DFT results

PBEsol gives SnFeGe (Ima2) (spins alternating (110) planes) an average volume per atom of 16.1 Å^3/atom.
PBEsol predicts that SnCuAg2 (Pmn2_1) has an average volume per atom of 16.8 Å^3/atom.
PBEsol predicts that BaHgF4 (R-3m) (at 4 GPa) has an average volume per atom of 16.1 Å^3/atom.
PET-OMat-S (machine-learned potential) predicts that dhcp Cu (uniaxially strained by +1% along [11-20]) has an average volume per atom of 11.8 Å^3/atom. Experiment gives unstrained Cu (Fm-3m) a volume of 11.79 Å³/atom (293 K, diffraction).
r2SCAN predicts that NaTl-type CdLi (Fd-3m) has an average volume per atom of 18.6 Å^3/atom.
rev-vdW-DF2 predicts that Pt5PdGe2Si (Amm2) has an average volume per atom of 15.4 Å^3/atom.
PET-OMat-S (machine-learned potential) predicts that Zn4SnSiO8 (I-4) (-1% biaxial strain in the (110) plane) has an average volume per atom of 12.8 Å^3/atom.
GFN1-xTB (tight binding) gives Mo2WNbS8 (Pmm2) (remark: doubtful: it relaxed to a cell whose proportions differ from the given one's by over 8%) an average volume per atom of 17.1 Å^3/atom.